Simulation summary

## tetragonal Mo2C (dimolybdenum carbide) (space group I4/mcm)
r2SCAN results
V/N: 11.7 Å³ per atom

## rhombohedral MgZnO2 (space group R3m)
PBEsol results
V/N: 11.8 Å³ per atom

## trigonal KMgBiCl6 (space group P312), 3 GPa
PBEsol results
V/N: 25.9 Å³ per atom

## trigonal CdZnS2 (space group P3m1), +2% (0001) biaxial strain
Stillinger-Weber (force field) results
V/N: 22.7 Å³ per atom

## CaCuO2 (space group P21/m), at 4 GPa
r2SCAN+D3(BJ) results
V/N: 11.7 Å³ per atom

## rhombohedral Fe6Co (space group R-3m), 4.5 GPa
PBEsol results
V/N: 10.7 Å³ per atom

## tetragonal CTe2 (carbon ditelluride) (space group P4_2/mnm), 2 GPa
r2SCAN+rVV10 results
V/N: 29.9 Å³ per atom

## S8O (space group Pca21)
r2SCAN+D3(BJ) results
V/N: 23.1 Å³ per atom
experiment: volume = 23.66 Å³/atom (diffraction)

## AgCu2VSe4 (space group P-42m)
PBEsol results
V/N: 22.9 Å³ per atom

## Y2Cu4As5 (space group I4/mmm), -0.8% uniaxial strain along [110]
HSE06 results
V/N: 17.8 Å³ per atom

## Zr3Fe2Cu (space group Cmmm)
EAM (force field) results
V/N: 15.8 Å³ per atom

## trigonal Al6Te2Se3S (space group P3m1), +1% (0001) biaxial strain
r2SCAN+D3(BJ) results
V/N: 26.7 Å³ per atom

## tetragonal Zr4MoGe3 (space group I4/mcm)
PBEsol results
V/N: 18.0 Å³ per atom

## CuAl2PSe2 (space group I-4m2)
r2SCAN results
V/N: 21.2 Å³ per atom

## tetragonal CaAgTeF (space group P4/nmm), ε_[001] = -0.5%, uniaxial
PET-MAD-S 1.6 (machine-learned potential) results
V/N: 20.9 Å³ per atom

## cubic GeHfO3 (space group Pm-3m), 6 GPa
r2SCAN results
V/N: 13.2 Å³ per atom